Computed values

Formula  Space group  Case  experimental value  Method  Remark  Result
Tl2ReCl6  Fm-3m  -  -  BLYP  not the ground state  largest on-site spin moment 2.306 μB
hexagonal gadolinium oxysulfide  No. 164  -  ordered moment 6.78 μB (powder, for Gd, 1.8 K, magnetisation plateau above 12 T)  PBEsol+SOC  -  largest on-site spin moment 6.736 μB; magnitude of the largest atomic orbital magnetic moment 0.017 μB
tetragonal Al4Co3Ir  No. 123  -  -  LDA  -  largest on-site spin moment 0.000 μB
Ba3NiO4  R-3c  -  -  LDA+U  -  largest on-site spin moment 1.423 μB
B-vanadium pentoxide  -  Ru incorporated on the vanadium sublattice, 1 out of 8  -  PBEsol  doubtful: two programs disagree under PBEsol  largest on-site spin moment 1.213 μB
monoclinic wolframite scandium niobate  -  Mo incorporated on the Nb sublattice, 1 out of 4  -  r2SCAN  doubtful  largest on-site spin moment 0.534 μB
orthorhombic ordered PbS0.25Se0.75  No. 25  neutral Pb vacancy (site 1 of 3), periodic cell with 32 atoms  -  LDA  -  largest on-site spin moment 0.000 μB
cubic GaIrRuCr  No. 216  (110) surface, 4.2-Å-thick slab  -  PBEsol  not the ground state  largest on-site spin moment 0.000 μB; spin polarization P close to the Fermi level 6.81 %
rhombohedral MnB2TiO6  No. 148  -  -  LAK  -  largest on-site spin moment 4.545 μB
monoclinic PtHf3Se8  No. 12  neutral Se vacancy (site 3 of 4), periodic cell with 36 atoms  -  PBEsol  -  largest on-site spin moment 0.000 μB
PtLaAs  -  (110)-oriented slab, thickness ≈ 7 Å, indices referred to the ordered cell, Gd substituted for the outermost La  -  HSE06  -  largest on-site spin moment 7.088 μB
orthorhombic CuHoS2  No. 62  -  -  HSE06  not the ground state  largest on-site spin moment 3.992 μB
rhombohedral OsLiF6  No. 148  -  -  HISS  -  largest on-site spin moment 1.791 μB
dittmarite-type KH2MnPO5  -  (100) surface, 11.3-Å-thick slab  -  rSCAN  not the ground state  largest on-site spin moment 4.561 μB
NbVI6  P-31m  -  -  LDA  doubtful: the moment doesn't fit the electron count, so bands are partly filled on this k-mesh  largest on-site spin moment 2.042 μB
orthorhombic CrSeI  No. 59  atomically thin sheet, 2 monolayers  -  rVV10  -  largest on-site spin moment 2.948 μB
tetragonal CrCuSr2O3S  No. 129  (100) surface, 9.7-Å-thick slab  -  EV93  -  largest on-site spin moment 2.757 μB
rhombohedral Fe2BiLaO6  No. 155  -  -  HSE06  -  largest on-site spin moment 4.248 μB
monoclinic CrCoLi2O4  No. 10  -  -  r2SCAN  -  largest on-site spin moment 2.855 μB
tetragonal Cu2SrB2O6  No. 140  -  -  r2SCAN  not the ground state  largest on-site spin moment 0.671 μB
cubic NiUSr2O6  No. 225  -  -  PBEsol+SOC  -  largest on-site spin moment 1.413 μB; magnitude of the largest atomic orbital magnetic moment 0.182 μB
monoclinic MnSc2Mg2S6  No. 12  (110) surface, 15.7-Å-thick slab  -  PBEsol  -  largest on-site spin moment 4.233 μB
monoclinic europium(II) iodide  -  -  -  r2SCAN  -  largest on-site spin moment 6.611 μB
melilite-type CoCa2Si2O7  -  -  ordered moment 3.1 μB (melilite (averaged tetragonal structure), single crystal, for Co, 2 K, single-crystal neutron diffraction)  r²SCAN+rVV10  -  largest on-site spin moment 2.526 μB